Calculated properties

When Ni3IrSi4 in Pm is calculated with PBE, the N(E) within ~0.4 eV of EF is 0.298 states/eV per atom.
When Cu(110) surface (film thickness 6.3 Å) is calculated with PBEsol, the WF is 4.5 eV. Experiment gives it a work function of 4.48 eV (single crystal, (110) face, photoelectric yield).
When Rb_i^{×} in RbH in I4/mmm (biaxial ε∥ = -2% on (001), 32 atoms/cell) is calculated with RPBE (remark: doubtful), the net spin magnetization integrated over the cell is 0.280 Bohr magnetons and the maximum spin magnetic moment on a single atom is 0.003 Bohr magnetons.
When CuPt-ordered Ga0.5Al0.5As in R3m is calculated with PET-MAD-S 1.6 (machine-learned potential), the average volume per atom is 23 Å3/atom.